Calculated properties

SnSSe (#156), on the lattice of GeSSe
functional: PET-MAD-S 1.6+D3(BJ) (machine-learned potential)
GH: 29.79 GPa
Hill-averaged Young's modulus: 78.77 GPa
elastic constant C11: 180.5 GPa
elastic constant C12: 69.63 GPa
elastic constant C13: 34.63 GPa
elastic constant C33: 85.25 GPa

Hg₇Mo (#225)
functional: PET-OMat-S (machine-learned potential)
GH: 16.66 GPa
Hill-averaged Young's modulus: 46.66 GPa
elastic constant C11: 98.16 GPa
elastic constant C12: 67.60 GPa
elastic constant C44: 17.65 GPa
polycrystalline Poisson's ratio ν (Hill average): 0.400

SnMn₃As (#166)
functional: MACE-MPA-0 (machine-learned potential)
remark: not the ground state; doubtful: it relaxed to a cell whose proportions differ from the given one's by over 8%
GH: 35.19 GPa
Hill-averaged Young's modulus: 90.15 GPa
ω_max(Γ) of the simulation cell: 301.1 cm-1
polycrystalline Poisson's ratio ν (Hill average): 0.281
polycrystalline longitudinal elastic wave velocity vl: 4.316 km s⁻¹
aggregate shear-wave velocity VS: 2.383 km s⁻¹

SnCoAg₂ (#216)
functional: MACE-MPA-0 (machine-learned potential)
GH: 15.87 GPa
Hill-averaged Young's modulus: 45.22 GPa
elastic constant C11: 100.9 GPa
elastic constant C12: 99.45 GPa
elastic constant C44: 49.44 GPa
polycrystalline Poisson's ratio ν (Hill average): 0.425

cadmium aluminum sulfide (#227), on the lattice of ZnAl2S4
functional: GGA-PBEsol
GH: 31.60 GPa
Hill-averaged Young's modulus: 87.38 GPa
elastic constant C11: 142.7 GPa
elastic constant C12: 114.6 GPa
elastic constant C44: 53.91 GPa

ordered Ba₀.₅Sr₀.₅HfO₃ (#65)
functional: MACE-MPA-0 (machine-learned potential)
GH: 94.03 GPa
Hill-averaged Young's modulus: 234.3 GPa
polycrystalline Poisson's ratio ν (Hill average): 0.246
polycrystalline longitudinal elastic wave velocity vl: 5.994 km s⁻¹
aggregate shear-wave velocity VS: 3.479 km s⁻¹
ΘD (elastic): 471.4 K

InY₂N₃ (#164)
functional: PET-MAD-S 1.6 (machine-learned potential)
GH: 103.5 GPa
Hill-averaged Young's modulus: 253.8 GPa
elastic constant C11: 305.9 GPa
elastic constant C12: 87.80 GPa
elastic constant C13: 72.91 GPa
elastic constant C33: 311.1 GPa

rutile tin(IV) oxide (#136)
functional: GGA-PBE
GH: 79.79 GPa
Hill-averaged Young's modulus: 203.9 GPa
elastic constant C11: 186.9 GPa
elastic constant C12: 127.2 GPa
elastic constant C13: 109.5 GPa
measured: shear modulus 101.8 GPa (single crystal, average of measured elastic constants), Young's modulus 263 GPa (298 K), C11 261.7 GPa (cassiterite (rutile structure), 298 K), C12 177.2 GPa (single crystal), C13 155.5 GPa (cassiterite (rutile structure), 298 K)

TaAlCa₂O₆ (#123)
functional: MACE-MPA-0 (machine-learned potential)
GH: 97.06 GPa
Hill-averaged Young's modulus: 246.9 GPa
elastic constant C11: 369.1 GPa
elastic constant C12: 98.41 GPa
elastic constant C13: 102.8 GPa
elastic constant C33: 286.0 GPa

alpha-aluminium trifluoride
functional: optB88-vdW
GH: 66.49 GPa
Hill-averaged Young's modulus: 133.0 GPa
elastic constant C11: 112.5 GPa
elastic constant C12: -39.49 GPa
elastic constant C13: 35.37 GPa

SrAl2SnO6 (P4/mmm)
functional: MACE-MPA-0 (machine-learned potential)
GH: 50.59 GPa
Hill-averaged Young's modulus: 137.7 GPa
elastic constant C11: 218.4 GPa
elastic constant C12: 157.0 GPa
elastic constant C13: 112.4 GPa
elastic constant C33: 289.9 GPa

Zn6SSe2Te3 (P3m1)
functional: PET-OMat-S (machine-learned potential)
GH: 23.60 GPa
Hill-averaged Young's modulus: 60.99 GPa
elastic constant C11: 85.22 GPa
elastic constant C12: 32.78 GPa
elastic constant C13: 27.40 GPa
elastic constant C33: 94.60 GPa

ordered Cd₀.₅Hg₀.₅S₀.₅Te₀.₅ (#25)
functional: PET-MAD-S 1.6 (machine-learned potential)
GH: 10.52 GPa
Hill-averaged Young's modulus: 29.32 GPa
polycrystalline Poisson's ratio ν (Hill average): 0.394
polycrystalline longitudinal elastic wave velocity vl: 3.045 km s⁻¹
aggregate shear-wave velocity VS: 1.276 km s⁻¹
ΘD (elastic): 137.7 K

C15 Pt₂Na
functional: optB88-vdW
GH: 70.83 GPa
Hill-averaged Young's modulus: 179.5 GPa
elastic constant C11: 199.2 GPa
elastic constant C12: 93.25 GPa
elastic constant C44: 86.01 GPa
polycrystalline Poisson's ratio ν (Hill average): 0.267

HgMgS2 (P3m1)
functional: MACE-MPA-0 (machine-learned potential)
GH: 14.72 GPa
Hill-averaged Young's modulus: 40.25 GPa
elastic constant C11: 73.28 GPa
elastic constant C12: 44.76 GPa
elastic constant C13: 34.19 GPa
elastic constant C33: 83.02 GPa

ordered In₀.₅Ga₀.₅Sb (#156)
functional: LDA
remark: doubtful
GH: 25.52 GPa
Hill-averaged Young's modulus: 65.36 GPa
elastic constant C11: 84.60 GPa
elastic constant C12: 34.39 GPa
elastic constant C13: 26.15 GPa
elastic constant C33: 104.8 GPa